Computed values

Q: What does DFT (PBEsol) give for Pt?
A: The lattice constant a is 3.918 Å, the density is 21.55 g/cm³, the mean distance to the nearest neighbour is 2.770 Å and the mean distance from Pt to its 12 nearest neighbours is 2.770 Å.
Experiment gives Pt (Fm-3m) a = 3.923 Å (fcc, 298 K, X-ray diffraction) and a density of 21450 kg/m³ (cubic, 293 K).

Q: What does optB88-vdW give for KMg₂AsS (I4̄m2)?
A: The volume is 29.9 Å³ per atom.

Q: What does DFT (PBEsol) give for VTaSe₄ (Cmmm)?
A: The calculated band gap is 0.00 eV.

Q: What does DFT-LDA give for the (010) face of α-Ga (11.5 Å film) (remark: doubtful)?
A: The density of states within about 0.2 eV of the Fermi level is 0.549 states/eV per atom.

Task: estimate the PBE+D3(BJ) result for a neutral Se vacancy (V_Se) (site 1 of 4) in HfSSe (P3m1) (36-atom cell, from the pure elements).
Answer: formation energy 3.52 eV

Task: estimate the r2SCAN meta-GGA result for the (112̄0) face of LiBaBi (P6̄m2) (7.3 Å film).
Answer: electron affinity 2.99 eV

Q: What does HSE06@PBE give for the (100) face of Pb₃CdTe₄ (C2/m) (7.3 Å film)?
A: The ionization energy is 4.48 eV.

Task: estimate the DFT (PBE) result for the (010) face of CoFe (Amm2) (4.0 Å film).
Answer: density of states within about 0.2 eV of the Fermi level 0.894 states/eV per atom, spin polarisation near the Fermi level -59.91 % and largest spin moment on one atom 2.784 μB

Q: What does DFT (PBEsol) give for the (112̄0) face of EuZn₂P₂ (P3̄m1) (8.0 Å film) (remark: doubtful)?
A: The density of states within about 0.2 eV of the Fermi level is 0.203 states/eV per atom and the spin polarisation near the Fermi level is 93.43 %.

Task: estimate the PET-OMAD-S (machine-learned potential) result for Cu₂AlN₂I (I4̄m2).
Answer: lowest optical phonon at the zone centre (negative if imaginary) 103.9 cm⁻¹

Task: estimate the r2SCAN meta-GGA result for a neutral La vacancy (V_La) in LaSc₃N₄ (Cmmm) (32-atom cell).
Answer: calculated widest gap near the Fermi level 0.853 eV and calculated gap between filled and empty levels 0.000 eV

Task: estimate the DFT (PBE) result for a (100) film of CoAl6 (about 9 Å thick ({310} on the underlying cubic axes)).
Answer: work function 4.12 eV

Task: estimate the rev-vdW-DF2 result for vanadium substituting for Ta in TaWS₃Te (P3m1) (1 in 4).
Answer: substitution energy 0.59 eV

Task: estimate the SCAN result for the (110) face of AlSb (6.6 Å film) (remark: doubtful: it includes the strain energy of another functional's geometry).
Answer: surface energy 0.72 J/m²

Task: estimate the DFT-LDA result for vanadium substituting for Si (site 3 of 3) in Sn₂Si₃CGe₄ (Imm2) (1 in 9).
Answer: density of states within about 0.4 eV of the Fermi level 0.246 states/eV per atom, spin polarisation near the Fermi level 24.98 %, net spin moment of the cell 1.837 μB and largest spin moment on one atom 1.774 μB

Q: What does MACE-MPA-0 (machine-learned potential) give for neutral O at an interstitial site (Oᵢ) in hexagonal CdSe (36-atom cell, Se-rich)?
A: The formation energy is -0.01 eV.

Task: estimate the DFT (PBE) result for a neutral C vacancy (V_C) (site 3 of 5) in SnSi₄C₅ (Cm) (30-atom cell, from the pure elements) (remark: doubtful: it includes the strain energy of another functional's geometry).
Answer: formation energy 4.54 eV

Task: estimate the DFT (PBEsol) result for Si₃Ge₃N₈ (R3̄m).
Answer: density 5.387 g/cm³, mean distance to the nearest neighbour 1.837 Å, lattice constant a 5.653 Å, lattice constant c 13.84 Å, mean distance from Ge to its 4 nearest neighbours 1.973 Å and mean distance from Si to its 4 nearest neighbours 1.836 Å

Q: What does DFT (PBEsol) give for SrCu₂Ge₂ (I4/mmm)?
A: The density of states within about 0.2 eV of the Fermi level is 0.313 states/eV per atom.

Q: What does SevenNet-l3i5+D3(BJ) (machine-learned potential) give for Ba3Ta2O8 (R-3m)?
A: The formation energy is -3.01 eV per atom.

Task: estimate the WC result for a neutral Cd vacancy (V_Cd) (next to 3 S and 1 Se) in Cd₃S₂Se (P3m1) (24-atom cell) (remark: doubtful: the moment doesn't fit the electron count, so bands are partly filled on this k-mesh).
Answer: net spin moment of the cell 0.546 μB and largest spin moment on one atom 0.060 μB

Task: estimate the RPBE result for the (112̄0) face of Ge₂SiC (P3m1) (9.0 Å film) (remark: doubtful: so small a gap may close between the k-points).
Answer: calculated band gap 0.04 eV

Q: What does r2SCAN meta-GGA give for the (110) face of chalcopyrite AgAlSe₂ (8.5 Å film)?
A: The ionization energy is 6.02 eV.

Task: estimate the rigid-ion Morse (force field) result for the (0001) surface of alpha-quartz GeO2 (P3221) (9.6 Å film).
Answer: surface energy 1.22 J/m²

Q: What does r2SCAN+D3(BJ) give for an atomically thin sheet of In₅GaSe₆ (Cm) (1 layer)?
A: The mean distance to the nearest neighbour is 2.593 Å, the height between the outermost atoms is 5.416 Å, the lattice constant a is 3.967 Å and the lattice constant b is 20.64 Å.

Q: What does DFT (PBE) give for Ti₂Ag (I4/mmm)?
A: The formation energy is -0.07 eV per atom.
In the lab, it shows a formation enthalpy of -6.901 kJ/mol (powder, direct synthesis calorimetry).

Q: What does MACE-MPA-0+D3(BJ) (machine-learned potential) give for a neutral Ge vacancy (V_Ge) in SnGeO₄ (Pmn2₁) (24-atom cell, from the pure elements)?
A: The formation energy is 10.86 eV.

Q: What does PW91 give for the (0001) face of Cu₃Ga (P6₃/mmc) (4.3 Å film) (remark: doubtful)?
A: The density of states within about 0.2 eV of the Fermi level is 0.264 states/eV per atom.

Task: estimate the DFT (PBEsol) result for the (110) face of ZnTe (6.6 Å film).
Answer: electron affinity 3.56 eV
Measurements on ZnTe (cubic, F-43m) find an electron affinity of 3.53 eV (298 K).

Task: estimate the revPBE result for a (010)-oriented film of CrMnAs₂ (about 12 Å thick (on the ordered crystal's own axes), with Fe for the outermost Cr).
Answer: work function 3.40 eV

Task: estimate the HSE06@PBE result for the (10-10) surface of 2H-SiC (P63mc) (21.4 Å film, hydrogen-capped).
Answer: electron affinity 2.08 eV

Task: estimate the DFT (PBEsol) result for Al substituting for Si (Al_Si) (site 2 of 2) in HfSiC₂ (P3m1) (1 in 8) (remark: doubtful).
Answer: net spin moment of the cell 0.313 μB and largest spin moment on one atom 0.055 μB